First-principles data

formula  symmetry  system  method  remark  result  lab value
orthorhombic strontium stannate  Pnma  -  MACE-MPA-0 (machine-learned potential)  -  mean atomic volume 13.7 Å³ per atom  volume = 13.07 Å³/atom (diffraction)
V5GaAl2  I4/mmm  (100) surface, 9.1 Å film  HISS  doubtful: it includes the strain energy of another functional's geometry  surface energy 2.24 J m-2  -
La5Sb3  P6_3/mcm  Ga_Sb, 1/12 substitution  PBEsol  -  a-axis lattice constant 9.422 angstrom; c-axis lattice parameter 6.535 angstrom; mean dopant-site bond length (CN = 9) 3.316 angstrom; volumetric strain based on volume per atom -0.326 %  -
In2Al3P5  R3m  -  optB88-vdW  -  m_e* 0.36 m₀  -
SrYAgIn  I-4m2  -  HSE12  -  D(E) averaged from about 0.4 eV below to about 0.4 eV above E_F 0.457 states/eV per atom  -
cubic perovskite BaNbO3  Pm-3m  La substituting for Nb, 1 in 7  r2SCAN+D3(BJ)-ATM+SOC  -  D(E) averaged from about 0.4 eV below to about 0.4 eV above E_F 0.230 states/eV per atom  -
SnS  P4/m  -  HSE06  -  calculated largest eigenvalue gap in the neighborhood of the Fermi level 0.850 eV; calculated energy separation between the highest filled and lowest empty states 0.850 eV  SnS (Pnma): band gap = 1.09 eV
Sb6S4Se2Te3  Cm  isolated sheet, 2 monolayers  r2SCAN+rVV10  -  m_e* 0.14 m₀  -
AlTiTaO6  P4_2nm  Ta_Al (q = 0), 36-atom supercell  LDA  doubtful: the moment doesn't fit the electron count, so bands are partly filled on this k-mesh  total spin magnetic moment of the cell 1.836 μB; largest local magnetic moment (spin contribution) 0.451 μB  -
CdHg2Se3  Cc  -  PBEsol  -  modulus of rigidity (Hill average) 14.53 GPa; VRH-averaged elastic modulus E 39.87 GPa; Poisson's ratio (Hill) 0.371  -
Pd2AuSn4(0001)  R-3m  slab thickness = 9.2 Å  MS-PBEl  -  D(E) averaged from about 0.2 eV below to about 0.2 eV above E_F 0.628 states/eV per atom  -
Rb4IrO4(010)  C2/m  slab thickness = 9.7 Å  r2SCAN  -  valence band maximum below the vacuum level 3.15 eV  -